Computed values

Cd2In2O5 in No. 160, using the Zn2In2O5 cell parameters
functional: sX-LDA
calculated bandgap energy: 1.87 eV

InTe in Fm-3m, -3% uniaxial strain along [111]
functional: HSE06
calculated bandgap energy: 0.00 eV
measured: unstrained InTe (I4/mcm): band gap = 0.22 eV (polycrystal, optical absorption)

PdNiGe in No. 129, [001] axis strained uniaxially by -0.5%
functional: PBEsol
calculated bandgap energy: 0.00 eV

BiTaO4 in P2/c
functional: GW (G0W0@r2SCAN)
calculated bandgap energy: 3.84 eV
measured: BiTaO4 (phase not stated): band gap = 2.6 eV

Ba2Zn2SiIn in No. 187
functional: mBEEF
calculated bandgap energy: 0.00 eV

Sb2O2S in No. 15
functional: PBE0
calculated bandgap energy: 2.28 eV

FeNi5Te6 in No. 148
functional: PBEsol+DMFT
calculated bandgap energy: 0.00 eV

chromatite (CaCrO4)
functional: r²SCAN
calculated bandgap energy: 2.39 eV

AuCuGa2O4 in No. 187, at 4 GPa
functional: HSE06
calculated bandgap energy: 1.51 eV

InGaS2Se in Cmc21, -0.75% uniaxial strain along [010]
functional: HSE06+D3(BJ)
calculated bandgap energy: 2.41 eV

NaZnAsO4 in No. 82
functional: HSEsol
calculated bandgap energy: 4.89 eV

spinel ZnRh2O4
functional: r2SCAN+D3(BJ)-ATM
calculated bandgap energy: 1.39 eV
measured: band gap = 2.2 eV (spinel, approximate)

SrNbNO2 in I4cm, +1% uniaxial strain along [110], other dimensions held
functional: r²SCAN
calculated bandgap energy: 1.73 eV
measured: unstrained SrNbNO2 (alloy, I4/mcm): band gap = 1.9 eV (optical absorption edge)

HfOHI in No. 166
functional: HSE06+D3(BJ)
calculated bandgap energy: 3.12 eV

NbMoPt4 in No. 47
functional: HSE06
calculated bandgap energy: 0.00 eV

CsK3Ag2As2 in No. 6
functional: HLE16
calculated bandgap energy: 1.82 eV

InGaGe2O7 in No. 74
functional: r2SCAN+D3(BJ)
calculated bandgap energy: 1.86 eV

Sn3Si6C in No. 44, (001) in-plane biaxial strain of +2%
functional: AM05
calculated bandgap energy: 0.00 eV

BeCdHgSe3 in No. 156, using the BeCdHgS3 cell parameters
functional: HSE06
calculated bandgap energy: 1.55 eV

Nb3Ru in No. 225, at 15 GPa
functional: HSE06
calculated bandgap energy: 0.00 eV

chalcopyrite CuAlSe2 in No. 122, (100) in-plane biaxial strain of +1%
functional: ωB97X
calculated bandgap energy: 6.74 eV
measured: unstrained CuAlSe2 (chalcopyrite, I-42d): band gap = 2.7 eV (298 K)

WAl3 in No. 25
functional: r²SCAN
calculated bandgap energy: 0.00 eV

LaY2In3 in No. 123
functional: vdW-DF3-opt1
calculated bandgap energy: 0.00 eV

InPS3Se in No. 1, ε = +3% along [001], all other strain components zero
functional: HISS
calculated bandgap energy: 3.61 eV